crystal	symmetry	case	theory	remark	result	measured
Al2 Hf1 Zn1	I4/mmm, No. 139	-	SevenNet-l3i5 (machine-learned potential)	-	lowest optical phonon at the zone centre (negative if imaginary) 74.70 cm⁻¹	-
Ag5 Zr1	P-62m, No. 189	-	PBEsol	-	phonon-limited resistivity at 300 K 20.6 μΩ cm	-
PbCl2-type SrF2	-	-	PET-OMAD-S (machine-learned potential)	-	volume 14.5 Å³ per atom	SrF2 (Fm-3m): volume = 16.26 Å³/atom (diffraction)
Ga1 In1 Mo2 O8	Imm2, No. 44	-	HSE06	-	formation energy -1.76 eV per atom	-
Ge1 In2 Mg1 N4	I-42m, No. 121	constrained to the MgIn2SnN4 lattice	HSE06	-	lowest optical phonon at the zone centre (negative if imaginary) 137.5 cm⁻¹	-
Al1 In1 K2 Te4	I-42m, No. 121	-	BEEF-vdW	-	lowest optical phonon at the zone centre (negative if imaginary) 53.50 cm⁻¹	-
Ge1 Nb1 Y1	P4/nmm, No. 129	-	PBEsol+DMFT	-	largest lasting moment of a d shell in the paramagnet 0.082 μB; largest instantaneous moment of a d shell 1.730 μB; mass enhancement of the quasiparticles 1.037	-
Cd1 Cl3 Na1	Pm-3m, No. 221	-	PBEsol	-	bulk modulus 36 GPa	-
Al1 Ga2 N4 Sc1	P-4m2, No. 115	-3% (110) biaxial strain	r2SCAN	-	energy relative to the unstrained cell 16.42 meV/atom; mean in-plane stress, positive in tension -7.525 GPa	-
Ga2 Mg3 Rh1	Immm, No. 71	-	HSE06	doubtful: it relaxed to a cell whose proportions differ from the given one's by over 8%	density of states within about 0.2 eV of the Fermi level 0.348 states/eV per atom	-
MgHgS2	P-4m2	-	PBE0@PBE	-	calculated band gap 2.81 eV	-
Au2 Si2 Y1	I4/mmm, No. 139	constrained to the YFe2Si2 lattice	PET-OMAD-S (machine-learned potential)	-	lowest optical phonon at the zone centre (negative if imaginary) 107.7 cm⁻¹	-